Calculated properties

Compound	Space group	System	Functional	Theoretical electronic band gap [eV]	measured
Al4Te3S3	Cm	-	GW (G0W0 from r²SCAN)	3.76	-
V2In(1 0 0) surface	#139	film 6.3 angstroms in thickness	HSE12s	0.00	-
TiRu3Al2	-	(010)-oriented film, film thickness ~13 Å, {110}-oriented with respect to the parent cubic axes, Ga in place of the outermost Al	GGA-PBEsol	0.00	-
Ga3PAs2	#6	-	B3LYP	1.98	-
YPo(0 0 1) surface	#225	film 12.5 angstroms in thickness	HISS	0.00	-
WCo5Pt6(0 1 0) surface	#65	film 11.3 angstroms in thickness	PBEsol+DMFT	0.00	-
ordered YTe0.5S0.5	#160	-	r²SCAN	0.00	-
PdIn2(1 1 1) surface	#225	film 14.7 angstroms in thickness	HSE	0.00	-
Nb3WMo2	#65	-	HSEsol	0.00	-
ordered Ge0.5Si3.5C	#8	-	mTASK	0.00	-
Mn3ReAl2	#38	-	PBEsol+DMFT	0.00	-
Sc2Mn2Ga2C	#12	-	HSE	0.00	-
HfTiGe	#189	-	HSE	0.00	-
Ta3WRu2	-	(101)-oriented film, film thickness ~9 Å, {310}-oriented with respect to the parent cubic axes, Pt in place of the outermost Ru	HSE03	0.00	-
CaY2As2(1 0 0) surface	#127	film 3.9 angstroms in thickness	v2-sregTM	0.00	-
Ca2Al3	Fdd2	(100) surface, 12.7 Å film	DFT-LDA	0.00	-
TiAl2(0 1 0) surface	#59	film 9.4 angstroms in thickness	DFT-LDA	0.00	-
GaAlBAs3	Cm	-	HSE	1.31	-
AuCu3-type YTl3	-	-	HSE	0.00	band gap = 0 eV (L1_2, a metal, no gap)
HfMoS2TeSe	#44	-	MS1	0.00	-
Mg2CdZnO4	P3m1	-	GGA-PBEsol	0.78	-
Sn3O4	Pbam	(100) surface, 14.6 Å film	HSE	1.57	bulk Sn3O4 (phase not stated): band gap = 2.9 eV (approximate value)
Pb4SnS4Se(0 1 0) surface	#8	film 4.2 angstroms in thickness	HSE03	2.02	-
La5AgZn4	-	(110)-oriented film, around 8 angstroms thick, outermost silver swapped out for copper	HSE	0.00	-
Sc2GeS(10-10) surface	#166	film 6.4 angstroms in thickness	r²SCAN	0.00	-
Cs2AgRhF6	Fm-3m	-	HSE12	4.44	-
BaTeI(0 1 0) surface	#71	film 16.2 angstroms in thickness	HSE12	2.17	-
BaCu(11-20) surface	#166	film 4.4 angstroms in thickness	HSE	0.00	-
Au4In2Sb	R-3m	(11-20) surface, 9.0 Å film	HSE12	0.00	-
CaIrNiP2	I-4m2	(100) surface, 5.9 Å film	HSE	0.00	-
Cd5STe4	Imm2	(100) surface, 4.5 Å film	HSE	2.81	-
NbB	I41/amd	-	HSE	0.00	NbB (Cmcm): band gap = 0 eV (a metal, no gap)